Calculated properties

Ra2LaBiO6 (P-3m1, #164) by r²SCANh => calculated direct band gap 3.03 eV, density ρ 7.08 g/cm³, energy above the lowest-energy combination of other phases 268 meV atom⁻¹
Na2CoS2 (Ibam) by HSE06 => calculated direct band gap 3.60 eV, density ρ 2.68 g/cm³
BaCo5Sb3 (Cmcm, #63) by r²SCAN => net magnetization 0.76 Bohr magnetons per atom
YClF2 (Cmcm) by DD-r²SCANH with spin-orbit coupling => minimum direct energy gap less the fundamental gap with the dielectric-dependent hybrid DD-r²SCANH 0.14 eV
PbMgF6 (R-3, #148) by r²SCAN => ΔE_f -2.76 eV per atom
Li2ZnSi (P63/mmc) by r²SCAN => V/N 15.6 Å3/atom [measured: Li2ZnSi (P-3m1): volume 16.06 Å³/atom (diffraction)]
wurtzite BeTe (P6_3mc, #186), start: r²SCAN by G0W0 from r²SCAN => min. E_g^dir (G0W0, r2SCAN start) 4.04 eV, lowest direct bandgap relative to the fundamental bandgap (one-shot GW from r2SCAN) 0.61 eV [measured: BeTe (F-43m): smallest direct gap 4.1 eV (298 K)]
K2TiF6 (P-3m1, #164) by PBE0 => V/N 15.1 Å3/atom [measured: volume 14.63 Å³/atom (diffraction)]